DFT results

crystal; space group; system; functional; remark; result; measured
KHgAs; P6_3/mmc; (11-20) surface, t_film = 6.8 Å; GGA-PBEsol; -; E_vac − E_CBM 3.72 eV; -
SnS2; -; neutral S-on-Sn antisite in a sheet, 36-atom cell; GGA-PBEsol; -; "out-of-plane distance between the outermost atoms 2.939 Å; mean radial displacement of the defect's first coordination shell (positive outward) -0.124 Å; largest host-atom relaxation distance 0.131 Å"; -
TiW4; R-3m; (0001) surface, 4.6 Å film; GGA-PBEsol; -; WF 3.91 eV; -
PbSi2C3; Imm2; (100) surface, t_film = 4.9 Å; PBE+D3; -; computed E_gap 0.00 eV; -
Cd2ZnS2Se; Imm2; (010) surface, 6.1 Å film; GGA-PBEsol; -; "mean nearest-neighbor separation 2.391 Å; vertical distance between the film's topmost and bottommost nuclei 4.130 Å; minimum interatomic distance 2.322 Å"; -
Fe2Co2PtNi; P4/mmm; (110) surface, t_film = 8.2 Å; GGA-PBE; -; surface energy 1.93 J/m2; -
SnSi3Ge4; P3m1; Al substituting for Sn, 1 in 4; DFT-LDA; -; substitution energy E_sub -0.29 eV; -
delafossite PdCoO2; R-3m; (11-20) surface, 5.6 Å film; GGA-PBEsol; -; WF 4.80 eV; PdCoO2 (R-3m): work function = 7.8 eV (single crystal, (0001) face, scanning tunnelling microscopy)
NbWMo2S8; P1; P substituting for S (P_S) (site 6 of 8), 1 of 16 replaced; PBE+D3(BJ); -; electronic density of states near the Fermi level (within about 0.4 eV) 0.296 states/eV per atom; -
Ba3In2O6; I4/mmm; (101) surface, t_film = 12.4 Å; GGA-PBEsol; -; "mean nearest-neighbor separation 2.239 Å; vertical distance between the film's topmost and bottommost nuclei 11.72 Å; minimum interatomic distance 2.032 Å"; -
BaCO3 (barium carbonate); R3m; (11-20) surface, t_film = 8.1 Å; GGA-PBE; -; computed E_gap 3.77 eV; -
hexagonal trisodium phosphide; P6_3/mmc; (0001) surface, t_film = 8.8 Å; GGA-PBE; -; surface energy 0.32 J/m2; -
hexagonal tungstic oxide; P6/mmm; (11-20) surface, t_film = 8.6 Å; BLYP; -; E_vac − E_CBM 6.03 eV; WO3 (P21/c): electron affinity = 6.4 eV
Sc2Ge2Se5; P-3m1; -; DFT-LDA; -; atomic volume 22.2 Å3/atom; -
2H-WSSe; P63mc; sheet, 1 layer; PBE+D3(BJ); doubtful; E_vac − E_VBM 5.73 eV; -
ordered Zr0.5Ti0.5N; P3m1; neutral N interstitial (N_i), 36 atoms per supercell; r2SCAN meta-GGA; -; electronic density of states near the Fermi level (within about 0.4 eV) 0.290 states/eV per atom; -
ordered Mg0.75Zn0.25S; R-3m; (11-20) surface, t_film = 7.3 Å; PBEsol+D3; doubtful: it includes the strain energy of another functional's geometry; surface energy 1.22 J/m2; -
ordered AlP0.2As0.8; I-4m2; Pb substituting for Al (Pb_Al) (site 3 of 3), 1 of 25 replaced; GGA-PBEsol; doubtful: the moment doesn't fit the electron count, so bands are partly filled on this k-mesh; "total magnetization of the cell 0.749 Bohr magnetons; largest single-site spin moment (m_max) 0.081 Bohr magnetons"; -
ordered MoS1.5Se0.5; Pm; atomically thin sheet, 2 layers thick; r2SCAN+D3(BJ); -; CBM effective mass 0.47 m₀; -
Ag3In; Cmmm; under +0.5% of biaxial strain in the (110) plane; GGA-PBEsol; -; electronic density of states near the Fermi level (within about 0.4 eV) 0.292 states/eV per atom; -
ordered Ga0.5Al0.5N; Pmn2_1; (100) surface, t_film = 4.7 Å; GGA-PBEsol; -; E_vac − E_VBM 5.53 eV; -
ordered Hg0.5Cd0.5S0.5Te0.5; R3m; (11-20) surface, t_film = 8.9 Å; PBE+D4; -; E_vac − E_VBM 5.35 eV; -
BN (boron nitride); P-6m2; atomically thin sheet, layer count 1; DFT-LDA; doubtful; CBM effective mass 0.92 m₀; -
MoN (molybdenum mononitride); I4/mmm; (101) surface, t_film = 5.5 Å; GGA-PBE; -; WF 4.47 eV; MoN (phase not stated): work function = 5.33 eV (capacitor top electrode material)